First-principles data

rhombohedral As2 S1 Se2 (space group R-3m) by CHGNet 0.3.0+D3(BJ) (machine-learned potential) -> volume 21.5 Å³ per atom
tetragonal Bi1 Sn3 (space group I-42d) by SevenNet-0 (machine-learned potential) -> volume 30.2 Å³ per atom
cubic Pd1 Sc2 Zn1 (space group Fm-3m) by LDA -> volume 16.9 Å³ per atom
Hg3Zn2S5 (space group R3m) by PBEsol -> volume 22.9 Å³ per atom
orthorhombic Ag2 Ir1 Mo2 Pt3 (space group Pmm2), ε_[001] = -3%, uniaxial by HSE06 -> volume 15.1 Å³ per atom
FeCo2Ga (space group Fm-3m), +1.6% biaxial strain in the (001) plane by PBEsol -> volume 11.3 Å³ per atom [experimental value: unstrained FeCo2Ga (Fm-3m): volume 11.80 Å³/atom (diffraction)]
CuZnP2O7 (space group C2/c) by SevenNet-l3i5 (machine-learned potential) -> volume 11.3 Å³ per atom
tetragonal Ba1 Na2 Se4 Si1 (space group I-42m) by WC -> volume 27.7 Å³ per atom
orthorhombic C1 Nb1 (space group Immm) by PBEsol (remark: doubtful: the cell isn't fully relaxed) -> volume 11.0 Å³ per atom [experimental value: C1 Nb1 (Fm-3m): volume 11.16 Å³/atom (diffraction)]
β-cristobalite SiO2 (space group I-42d), -2.4% (100) biaxial strain by BKS (force field) -> volume 15.9 Å³ per atom [experimental value: unstrained SiO2 (P3121): volume 12.58 Å³/atom (diffraction)]
tetragonal Fe1 In3 Ir4 (space group P4/mmm), -2.4% (001) biaxial strain by GAM (remark: doubtful: it relaxed to a cell whose proportions differ from the given one's by over 8%) -> volume 16.4 Å³ per atom
MnCo7 (space group Fm-3m), +0.5% biaxial strain in the (110) plane by SevenNet-l3i5 (machine-learned potential) -> volume 10.5 Å³ per atom
monoclinic Bi2 Sb2 Sc2 Te9 (space group Cm), at a pressure of 4 GPa by PET-MAD-S 1.6+D3(BJ) (machine-learned potential) -> volume 29.4 Å³ per atom
triclinic C14H10N4O4 (space group P-1), ε_[100] = -0.8%, uniaxial by HSE06+D3(BJ) -> volume 10.5 Å³ per atom [experimental value: unstrained C14H10N4O4 (P-1): volume 10.53 Å³/atom (298 K, diffraction)]
tetragonal Ni1 Os2 Pd1 Sn4 Ta4 (space group I-4) by r2SCAN+rVV10 -> volume 19.2 Å³ per atom
Ge (space group P43212) by SCAN+rVV10 -> volume 20.5 Å³ per atom [experimental value: volume 20.45 Å³/atom (diffraction)]
cubic Pd3 Ru1 (space group Pm-3m) by r²SCAN -> volume 14.6 Å³ per atom
FeGa (space group Pm-3m) by rev-vdW-DF2 -> volume 11.9 Å³ per atom [experimental value: FeGa (R-3m): volume 13.33 Å³/atom (diffraction)]
TaRu (space group P4/mmm), at 12 GPa by MS-B86bl -> volume 15.0 Å³ per atom [experimental value: TaRu (P4/mmm) at ambient pressure: volume 15.79 Å³/atom (diffraction)]
orthorhombic Cl1 Ge1 H3 (space group Cmc2_1), at a pressure of 4 GPa by MACE-MPA-0+D3(BJ) (machine-learned potential) -> volume 13.7 Å³ per atom
stannite Ag2ZnSiSe4 (space group I-42m), -1.5% (001) biaxial strain by HSE06 -> volume 24.1 Å³ per atom
cubic As4 Zr3 (space group I-43d) by SCAN -> volume 19.2 Å³ per atom
triclinic C8H26Al2N4 (space group P-1), -1% (001) biaxial strain by r2SCAN+D3(BJ)-ATM -> volume 8.2 Å³ per atom
orthorhombic Fe6 Ni1 Pt5 (space group Immm), +1% (100) biaxial strain by r²SCAN -> volume 13.6 Å³ per atom
Hf3Pd2In3 (space group P-62m) by HSE03 -> volume 20.2 Å³ per atom
orthorhombic Pb1 Ti3 (space group Cmcm) by r²SCAN -> volume 18.4 Å³ per atom
rhombohedral Bi1 Cs4 Hg4 Sb3 Tl4 (space group R3m) by PBEsol (remark: doubtful: the cell's symmetry or starting geometry may have kept it from a lower structure) -> volume 38.1 Å³ per atom
trigonal Ir1 Mo2 O6 (space group P-3m1) by r²SCAN (remark: not the ground state) -> volume 9.9 Å³ per atom
tetragonal Nb1 Pd5 V4 (space group P4/mmm) by PBEsol -> volume 14.1 Å³ per atom
Ni2Si (space group Pnma), -2.25% biaxial strain in the (100) plane by r2SCAN+rVV10 -> volume 10.4 Å³ per atom [experimental value: unstrained Ni2Si (Pnma): volume 10.92 Å³/atom (diffraction)]
tetragonal Ru1 Ta2 W2 (space group I4/mmm) by PET-OMat-S (machine-learned potential) -> volume 16.5 Å³ per atom
trigonal Bi1 Ge1 I6 K1 (space group P312) by HSE06 -> volume 46.2 Å³ per atom